At the DFT-PBEsol level, orthorhombic CaPtGe [Imm2, #44] shows a bulk modulus of 99 GPa. According to PET-OMat-S+D3(BJ) (machine-learned potential), monoclinic ZrSn₂S₅Se [Cm, #8] has a bulk modulus of 32 GPa. At the DFT-PBEsol level, monoclinic Pt₁₆BiSb [C2/m, #12] shows a bulk modulus of 246 GPa. According to EAM (force field), Ni8Cu [I4/mmm] has a bulk modulus of 175 GPa. According to MACE-MPA-0 (machine-learned potential), orthorhombic NiRu₂Si₂ [Pmma, #51] has a bulk modulus of 237 GPa. In experiments on MgTiO3 (R-3), the bulk modulus is 161 GPa (single crystal, high-pressure single-crystal X-ray diffraction). According to DFT-PBEsol, geikielite (MgTiO3) [R-3] has a bulk modulus of 173 GPa. At the PET-OMAD-S (machine-learned potential) level, orthorhombic PtSnTe [Pca2₁, #29] shows a bulk modulus of 102 GPa. According to DFT-PBEsol, monoclinic Pt₂ZnAu [C2/c, #15] has a bulk modulus of 210 GPa.